Calculated properties

zinc-blende GaP (F-43m) by PBE+D3 -> G_VRH 51.46 GPa, aggregate Young's modulus Y (VRH) 126.9 GPa, elastic constant C11 126.9 GPa, elastic constant C12 55.57 GPa, elastic constant C44 65.81 GPa; vs lab value: shear modulus = 56.5 GPa, Young's modulus = 142 GPa, C11 = 140.5 GPa (zinc blende, 300 K), C12 = 62 GPa (zincblende, 300 K), C44 = 70.47 GPa (single crystal, 300 K)
monoclinic Hf₃ZrSe₅Te₃ (Pm) by PET-MAD-S 1.6+D3(BJ) (machine-learned potential) -> G_VRH 20.66 GPa, aggregate Young's modulus Y (VRH) 50.42 GPa, ν_VRH 0.220
tetragonal ordered Sn₀.₀₆₂₅Si₀.₄₃₇₅Ge₀.₅ (P4̄m2) by GFN1-xTB (tight binding) -> G_VRH 35.63 GPa, aggregate Young's modulus Y (VRH) 92.24 GPa, elastic constant C11 128.9 GPa, elastic constant C12 38.21 GPa, elastic constant C13 57.55 GPa
rhombohedral LiAgO (R3m) by MACE-MPA-0 (machine-learned potential) -> G_VRH 18.62 GPa, aggregate Young's modulus Y (VRH) 50.86 GPa, elastic constant C11 86.60 GPa, elastic constant C12 40.30 GPa, elastic constant C13 55.54 GPa, elastic constant C33 98.63 GPa
rhombohedral AuLiI₂ (R3m) by PET-OMat-S (machine-learned potential) -> G_VRH 6.24 GPa, aggregate Young's modulus Y (VRH) 17.06 GPa, elastic constant C11 35.93 GPa, elastic constant C12 21.03 GPa, elastic constant C13 12.96 GPa, elastic constant C33 29.74 GPa
orthorhombic ZrWMo₂Si₄ (Pmm2) by PET-OMat-S (machine-learned potential) -> G_VRH 63.54 GPa, aggregate Young's modulus Y (VRH) 169.4 GPa, ν_VRH 0.333, polycrystalline longitudinal elastic wave velocity v_l 5.793 km s⁻¹, v_t (polycrystal) 2.897 km s⁻¹, Debye temperature Θ_D from the average sound velocity 384.9 K
InAlAsSb (P3m1), on the lattice of InAlPSb by PBE+D3(BJ) -> G_VRH 26.14 GPa, aggregate Young's modulus Y (VRH) 69.47 GPa, elastic constant C11 106.4 GPa, elastic constant C12 53.27 GPa, elastic constant C13 39.86 GPa
half-Heusler ThPtSn by DFT (PBEsol) -> G_VRH 45.66 GPa, aggregate Young's modulus Y (VRH) 121.6 GPa, elastic constant C11 200.7 GPa, elastic constant C12 80.30 GPa, elastic constant C44 37.91 GPa
LiAgAu2Br8 (P-1) by SevenNet-0+D3(BJ) (machine-learned potential) -> G_VRH 5.34 GPa, aggregate Young's modulus Y (VRH) 14.62 GPa
α-CsPbI₃ (Pm3̄m) by PET-OMAD-S (machine-learned potential) -> G_VRH 6.78 GPa, aggregate Young's modulus Y (VRH) 17.88 GPa, elastic constant C11 42.30 GPa, elastic constant C12 3.47 GPa, elastic constant C44 2.73 GPa
Ca4ZnO5 (I4/mmm) by MACE-MPA-0 (machine-learned potential) -> G_VRH 72.95 GPa, aggregate Young's modulus Y (VRH) 179.5 GPa, elastic constant C11 204.6 GPa, elastic constant C12 53.91 GPa, elastic constant C13 67.78 GPa, elastic constant C33 211.8 GPa
zinc-blende Si₀.₅Ge₀.₅ by DFT (PBE) -> G_VRH 56.21 GPa, aggregate Young's modulus Y (VRH) 134.5 GPa, ΔE relative to Pm -8.68 meV/atom, ν_VRH 0.197, Vickers hardness (empirical model) 8.488 GPa
NaMnF3 (Pm-3m) by MACE-MPA-0 (machine-learned potential) (remark: not the ground state) -> G_VRH 25.87 GPa, aggregate Young's modulus Y (VRH) 68.19 GPa, elastic constant C11 116.2 GPa, elastic constant C12 35.62 GPa, elastic constant C44 19.09 GPa, ν_VRH 0.318
tetragonal YOBiS₂ (P4/nmm) by r2SCAN+D3(BJ) -> G_VRH 32.27 GPa, aggregate Young's modulus Y (VRH) 84.27 GPa, elastic constant C11 162.6 GPa, elastic constant C12 64.92 GPa, elastic constant C13 34.80 GPa, elastic constant C33 92.99 GPa
tetragonal Lu₂AsPO₈ (I4̄m2) by DFT (PBEsol) -> G_VRH 70.57 GPa, aggregate Young's modulus Y (VRH) 184.1 GPa, elastic constant C11 282.5 GPa, elastic constant C12 46.07 GPa, elastic constant C13 103.8 GPa
rhombohedral YInN₂ (R3̄m) by PET-OMAD-S+D3(BJ) (machine-learned potential) -> G_VRH 93.79 GPa, aggregate Young's modulus Y (VRH) 238.0 GPa, elastic constant C11 329.0 GPa, elastic constant C12 114.6 GPa, elastic constant C13 94.60 GPa, elastic constant C33 285.7 GPa
half-Heusler LuNiBi (F-43m) by DFT (PBE) -> G_VRH 48.23 GPa, aggregate Young's modulus Y (VRH) 120.8 GPa, elastic constant C11 157.4 GPa, elastic constant C12 43.26 GPa, elastic constant C44 43.11 GPa, ν_VRH 0.252
orthorhombic Mg₃Hg₃Zn₂Se₈ (Cmm2), on the lattice of Cd3Hg3Zn2Se8 by DFT (PBEsol) -> G_VRH 17.70 GPa, aggregate Young's modulus Y (VRH) 47.13 GPa, ν_VRH 0.331, polycrystalline longitudinal elastic wave velocity v_l 3.550 km s⁻¹, v_t (polycrystal) 1.784 km s⁻¹
tetragonal PdHgPb₄ (I422) by PET-OMat-S (machine-learned potential) -> G_VRH 12.31 GPa, aggregate Young's modulus Y (VRH) 33.97 GPa, elastic constant C11 71.80 GPa, elastic constant C12 48.29 GPa, elastic constant C13 22.96 GPa, elastic constant C33 90.17 GPa
monoclinic W₁₂Pt₂AgAl (P2/m) by MACE-MPA-0 (machine-learned potential) -> G_VRH 93.41 GPa, aggregate Young's modulus Y (VRH) 253.7 GPa, ν_VRH 0.358, polycrystalline longitudinal elastic wave velocity v_l 4.838 km s⁻¹, v_t (polycrystal) 2.275 km s⁻¹, Debye temperature Θ_D from the average sound velocity 304.4 K
Pd2Te2SeS (Pm) by PET-MAD-S 1.6 (machine-learned potential) -> G_VRH 23.84 GPa, aggregate Young's modulus Y (VRH) 62.05 GPa, ν_VRH 0.301, polycrystalline longitudinal elastic wave velocity v_l 3.388 km s⁻¹, v_t (polycrystal) 1.807 km s⁻¹, Debye temperature Θ_D from the average sound velocity 214.7 K
BaSrRu2O6 (P4/mmm) by SevenNet-l3i5 (machine-learned potential) -> G_VRH 62.04 GPa, aggregate Young's modulus Y (VRH) 164.9 GPa, elastic constant C11 245.8 GPa, elastic constant C12 122.9 GPa, elastic constant C13 120.7 GPa, elastic constant C33 231.1 GPa
orthorhombic InGa₃As₃Sb (Amm2) by SevenNet-0 (machine-learned potential) -> G_VRH 20.07 GPa, aggregate Young's modulus Y (VRH) 52.81 GPa, ν_VRH 0.316, Vickers hardness (empirical model) 3.031 GPa, polycrystalline longitudinal elastic wave velocity v_l 3.783 km s⁻¹, v_t (polycrystal) 1.963 km s⁻¹
body-centered cubic V by MACE-MPA-0 (machine-learned potential) -> G_VRH 20.28 GPa, aggregate Young's modulus Y (VRH) 58.70 GPa, elastic constant C11 270.5 GPa, elastic constant C12 142.4 GPa, elastic constant C44 6.93 GPa, ν_VRH 0.447; vs lab value: shear modulus = 47 GPa (bcc), Young's modulus = 131 GPa (bcc, average modulus), C11 = 230 GPa (bcc, single crystal), C12 = 118.7 GPa (single crystal, 298 K, adiabatic), C44 = 43 GPa (single crystal, 300 K), Poisson's ratio = 0.365 (isotropic)
Cd2SnSiO6 (R3) by MACE-MPA-0 (machine-learned potential) -> G_VRH 42.82 GPa, aggregate Young's modulus Y (VRH) 116.3 GPa, elastic constant C11 272.0 GPa, elastic constant C12 130.6 GPa, elastic constant C13 69.83 GPa, elastic constant C33 188.1 GPa
In2Ga2Se3Te (P3m1) by PBE+D3(BJ) (remark: doubtful) -> G_VRH 13.01 GPa, aggregate Young's modulus Y (VRH) 33.73 GPa, elastic constant C11 59.11 GPa, elastic constant C12 29.70 GPa, elastic constant C13 11.23 GPa, elastic constant C33 38.55 GPa
monoclinic Ta₃WO₈ (P2/m) by PET-OMat-S (machine-learned potential) (remark: doubtful: it relaxed to a cell whose proportions differ from the given one's by over 8%) -> G_VRH 83.16 GPa, aggregate Young's modulus Y (VRH) 221.2 GPa, ν_VRH 0.330, polycrystalline longitudinal elastic wave velocity v_l 5.827 km s⁻¹, v_t (polycrystal) 2.937 km s⁻¹, Debye temperature Θ_D from the average sound velocity 425.1 K
rhombohedral TiBiFe₂O₆ (R3) by MACE-MPA-0 (machine-learned potential) -> G_VRH 32.44 GPa, aggregate Young's modulus Y (VRH) 89.50 GPa, elastic constant C11 201.5 GPa, elastic constant C12 105.5 GPa, elastic constant C13 88.37 GPa, elastic constant C33 160.2 GPa
cubic Ag (Fm3̄m) by GFN1-xTB (tight binding) -> G_VRH 22.05 GPa, aggregate Young's modulus Y (VRH) 62.11 GPa, elastic constant C11 131.3 GPa, elastic constant C12 103.7 GPa, elastic constant C44 30.18 GPa, ν_VRH 0.408; vs lab value: shear modulus = 29 GPa (fcc), Young's modulus = 76 GPa (fcc), C11 = 124 GPa (single crystal, 300 K), C12 = 94 GPa (fcc, single crystal), C44 = 46.1 GPa (A1, single crystal, 298 K, adiabatic), Poisson's ratio = 0.367 (fcc)
orthorhombic ordered Ga₀.₂Al₀.₈P (Imm2) by MACE-MPA-0 (machine-learned potential) -> G_VRH 43.60 GPa, aggregate Young's modulus Y (VRH) 113.0 GPa, ν_VRH 0.296, Vickers hardness (empirical model) 6.584 GPa, polycrystalline longitudinal elastic wave velocity v_l 7.521 km s⁻¹, v_t (polycrystal) 4.047 km s⁻¹
SnGeSSe3 (P3m1) by PET-OMat-S+D3(BJ) (machine-learned potential) -> G_VRH 19.44 GPa, aggregate Young's modulus Y (VRH) 50.56 GPa, elastic constant C11 112.0 GPa, elastic constant C12 43.97 GPa, elastic constant C13 16.46 GPa, elastic constant C33 47.86 GPa
trigonal VCo₂Si₆ (P3̄m1) by MACE-MPA-0 (machine-learned potential) -> G_VRH 61.55 GPa, aggregate Young's modulus Y (VRH) 160.1 GPa, elastic constant C11 229.7 GPa, elastic constant C12 111.1 GPa, elastic constant C13 91.42 GPa, elastic constant C33 174.2 GPa